DFT results

When Zr₂PtNiSi₄ in Pm is calculated with PET-OMat-S (machine-learned potential), the shear modulus (Hill average) is 57.20 GPa and the Young's modulus (Hill average) is 151.7 GPa.
In experiments on GaN (F-43m), the C11 is 285 GPa (4.7 K, picosecond acoustics). In experiments on GaN (F-43m), the Young's modulus is 293 GPa (film, Berkovich nanoindentation), the C12 is 149 GPa (film, 515 nm, 295 K, surface Brillouin scattering) and the C44 is 157.7 GPa (film, 515 nm, 295 K, surface Brillouin scattering). In experiments on GaN (P63mc), the shear modulus is 120 GPa (isotropic average). When zinc-blende GaN in F4̄3m is calculated with DFT-PBEsol, the shear modulus (Hill average) is 106.9 GPa, the Young's modulus (Hill average) is 269.7 GPa, the elastic constant C11 is 271.1 GPa, the elastic constant C12 is 146.9 GPa and the elastic constant C44 is 153.8 GPa.
When GeTi₂O₆ in C2 is calculated with SevenNet-l3i5 (machine-learned potential), the shear modulus (Hill average) is 16.25 GPa, the Young's modulus (Hill average) is 36.05 GPa, the Poisson's ratio (Hill average) is 0.109, the longitudinal speed of sound in a polycrystal is 3.742 km/s, the transverse speed of sound in a polycrystal is 2.479 km/s and the elastic Debye temperature is 305.6 K.
We ran MACE-MPA-0 (machine-learned potential) on SnGe₃Se₂Te₂ in C2/m and found that its shear modulus (Hill average) is 26.26 GPa, its Young's modulus (Hill average) is 67.12 GPa, its Poisson's ratio (Hill average) is 0.278, its longitudinal speed of sound in a polycrystal is 3.779 km/s, its transverse speed of sound in a polycrystal is 2.095 km/s and its elastic Debye temperature is 234.5 K.
We ran SevenNet-l3i5 (machine-learned potential) on ZrMoSe₈ in P422 and found that its shear modulus (Hill average) is 17.13 GPa, its Young's modulus (Hill average) is 43.70 GPa, its elastic constant C11 is 58.46 GPa, its elastic constant C12 is 22.10 GPa, its elastic constant C13 is 13.94 GPa and its elastic constant C33 is 75.45 GPa.
When AlBAsSb in Pmm2 is calculated with PET-OMat-S (machine-learned potential), the shear modulus (Hill average) is 41.51 GPa, the Young's modulus (Hill average) is 105.1 GPa, the Poisson's ratio (Hill average) is 0.266, the Vickers hardness (empirical estimate) is 6.268 GPa, the longitudinal speed of sound in a polycrystal is 5.333 km/s and the transverse speed of sound in a polycrystal is 3.012 km/s.
As measured, AlN (P63mc) has a shear modulus of 130 GPa, a Young's modulus of 310 GPa (hexagonal), a C11 of 410 GPa (wurtzite, 300 K), a C12 of 149 GPa, a C13 of 99 GPa (wurtzite, 298 K) and a C33 of 395 GPa (wurtzite). We ran PET-MAD-S 1.6 (machine-learned potential) on wurtzite AlN in P63mc and found that its shear modulus (Hill average) is 126.5 GPa, its Young's modulus (Hill average) is 311.4 GPa, its elastic constant C11 is 378.6 GPa, its elastic constant C12 is 118.0 GPa, its elastic constant C13 is 96.50 GPa and its elastic constant C33 is 358.0 GPa.
When Ru₂CoPdSi₈ in R3m is calculated with PET-OMat-S (machine-learned potential), the shear modulus (Hill average) is 37.54 GPa, the Young's modulus (Hill average) is 104.1 GPa, the elastic constant C11 is 193.4 GPa, the elastic constant C12 is 125.8 GPa, the elastic constant C13 is 131.4 GPa and the elastic constant C33 is 209.4 GPa.
When Pt₂Co₃Ni₃ in P4mm is calculated with EAM (force field), the shear modulus (Hill average) is 60.87 GPa, the Young's modulus (Hill average) is 165.8 GPa, the elastic constant C11 is 243.3 GPa, the elastic constant C12 is 179.6 GPa, the elastic constant C13 is 179.4 GPa and the elastic constant C33 is 242.2 GPa.
When BiAlSe₃ in R3c is calculated with MACE-MPA-0 (machine-learned potential), the shear modulus (Hill average) is 13.06 GPa, the Young's modulus (Hill average) is 35.73 GPa, the elastic constant C11 is 72.94 GPa, the elastic constant C12 is 48.31 GPa, the elastic constant C13 is 27.96 GPa and the elastic constant C33 is 59.32 GPa.
We ran EAM (force field) on Mo3Al5 in P4/mmm and found that its shear modulus (Hill average) is 23.03 GPa, its Young's modulus (Hill average) is 62.13 GPa, its elastic constant C11 is 97.82 GPa, its elastic constant C12 is 80.02 GPa, its elastic constant C13 is 53.38 GPa and its elastic constant C33 is 72.07 GPa.
When Hf4Zr3C3N4 in I4mm is calculated with PET-MAD-S 1.6 (machine-learned potential), the shear modulus (Hill average) is 153.9 GPa, the Young's modulus (Hill average) is 372.7 GPa, the elastic constant C11 is 407.9 GPa, the elastic constant C12 is 169.1 GPa, the elastic constant C13 is 71.18 GPa and the elastic constant C33 is 492.2 GPa.
Experiment gives Bi2Se3 (R-3m) a Young's modulus of 58.6 GPa (thin film on sapphire, approximate value). We ran PBE+D3(BJ) on rhombohedral Bi2Se3 in R-3m and found that its shear modulus (Hill average) is 24.14 GPa, its Young's modulus (Hill average) is 60.04 GPa, its elastic constant C11 is 86.97 GPa, its elastic constant C12 is 23.60 GPa and its elastic constant C13 is 25.06 GPa.
We ran MACE-MPA-0 (machine-learned potential) on ordered Si₀.₅Ge₀.₅ in R3̄m and found that its shear modulus (Hill average) is 47.06 GPa, its Young's modulus (Hill average) is 117.6 GPa, its elastic constant C11 is 148.8 GPa, its elastic constant C12 is 48.31 GPa, its elastic constant C13 is 36.57 GPa and its elastic constant C33 is 165.4 GPa.
Experimentally, GeO2 (P3221) has a C11 of 64 GPa (single crystal, Brillouin scattering), a C12 of 22 GPa (single crystal, Brillouin scattering) and a C13 of 32 GPa (single crystal, Brillouin scattering). Experimentally, GeO2 (amorphous, vitreous) has a shear modulus of 18.1 GPa (298 K) and a Young's modulus of 43.3 GPa (298 K). We ran DFT-PBEsol on α-quartz GeO₂ and found that its shear modulus (Hill average) is 25.11 GPa, its Young's modulus (Hill average) is 61.63 GPa, its elastic constant C11 is 56.78 GPa, its elastic constant C12 is 20.65 GPa and its elastic constant C13 is 23.52 GPa.
When CdI2-type MgBr₂ is calculated with r2SCAN+D3(BJ), the shear modulus (Hill average) is 13.03 GPa, the Young's modulus (Hill average) is 32.49 GPa, the elastic constant C11 is 65.30 GPa, the elastic constant C12 is 17.72 GPa and the elastic constant C13 is 7.12 GPa.